Computed values

[PBE] rhombohedral Lu2IrAgBi2 [R3m, rhombohedral], neutral vacant Bi site (VBi) (4-fold site), 24-site supercell: density of states within about 0.4 eV of the Fermi level = 0.288 states/eV per atom
[PET-MAD-S 1.6 (machine-learned potential)] trigonal SnGeSi [P3m1, trigonal], Ge-site Bi (BiGe) (next to 1 Ge and 3 Sn), substituted fraction x = 1/8: substitution energy = 0.9 eV
[PBE+D3] (1 1 0) zincblende tin carbide surface, 8.9 Å slab, dangling bonds saturated with H: ionization energy = 4.5 eV
[r²SCAN] monoclinic Na8CdSb3 [Cm, monoclinic], intermediate defect pair (remark: doubtful: it includes the strain energy of another functional's geometry): interaction energy of the pair (negative for attraction) = -0.400 eV
[PET-MAD-S 1.6 (machine-learned potential)] SnSi3Ge4 [P3m1], neutral F interstitial, 32-atom cell, from the pure elements: defect formation energy = -2.6 eV
[revPBE+D3(BJ)] (1 1 0) NaCl-type rubidium hydride surface, 6.3 Å slab: surface energy = 0.4 J/m2
[PBE] hexagonal KSn2AsBr2 [P-6m2, hexagonal]: volume = 33 Å³/atom
[PET-OMat-S (machine-learned potential)] SrCuNiAs2 [I-4m2]: shear modulus (Hill average) = 34.63 GPa, Young's modulus (Hill average) = 89.56 GPa, elastic constant C11 = 146.7 GPa, elastic constant C12 = 32.11 GPa, elastic constant C13 = 51.34 GPa, elastic constant C33 = 93.72 GPa
[PBEsol] cubic VFeSb, neutral vacant Fe site (Va_Fe), 24-site supercell: net spin moment of the cell = 2 μB, largest spin moment on one atom = 0.734 μB
[LDA] orthorhombic NaLiC2 [Imm2, orthorhombic]: mean electronic relative permittivity = 2.853, long-wavelength refractive index (mean over directions) = 1.689
[PET-OMat-S+D3(BJ) (machine-learned potential)] hexagonal tungsten disulphide (WS2) [P6_3/mmc, hexagonal], S-site I (IS), substituted fraction x = 1/16: substitution energy = 1.8 eV
[PBE] Pt [Fm-3m] (remark: doubtful): density of states within about 0.4 eV of the Fermi level = 1.544 states/eV per atom
[PBE] trigonal WMo2CrN4 [P-3m1, trigonal], neutral antisite Mo on the Cr sublattice (MoCr), 32-site supercell: density of states within about 0.4 eV of the Fermi level = 0.481 states/eV per atom
[PBEsol] YScAlInN4 [Pmm2]: energy of formation = -1.1 eV/atom
[MACE-MPA-0 (machine-learned potential)] HfRhSi [P-62m]: energy of formation = -1.0 eV/atom
[PET-MAD-S 1.6 (machine-learned potential)] rhombohedral Hf3NbC4 [R-3m, rhombohedral], neutral vacant Nb site (VNb), vs. pure elements, 32 atoms/cell: defect formation energy = 7.5 eV
[PBE] (0 1 0) orthorhombic GeSnO4 surface [Cmmm, orthorhombic], 6.6 Å slab: ionization energy = 7.7 eV
[PBEsol] tetragonal TiWCu2 [P4mm, tetragonal]: density of states within about 0.4 eV of the Fermi level = 0.921 states/eV per atom
[PBEsol] (1 1 0) tetragonal WMoN surface [I4_1md, tetragonal], 7.5 Å slab: surface energy = 3.0 J/m2
[LDA] cubic MnZn3S4 [Pm-3m, cubic]: density = 5.174 g/cm³, mean distance to the nearest neighbour = 2.478 Å, lattice constant a = 4.956 Å, mean distance from Mn to its 6 nearest neighbours = 2.478 Å, mean distance from Zn to its 6 nearest neighbours = 2.478 Å
[PBE] α-tin [Fd-3m, cubic]: bulk modulus = 36 GPa; vs experimental value: bulk modulus = 43 GPa (diamond cubic (alpha))
[PBEsol] W3Mo2Si10 [C2/m]: density of states within about 0.4 eV of the Fermi level = 0.124 states/eV per atom
[PBE+D3(BJ)] orthorhombic TaNbW2Se8 [Pmm2, orthorhombic], neutral O interstitial (O_i), 24-site supercell: density of states within about 0.4 eV of the Fermi level = 0.245 states/eV per atom
[LDA] cubic Pb4SeS3 [Pm-3m, cubic]: highest zone-centre vibration of the computed cell = 121.3 cm⁻¹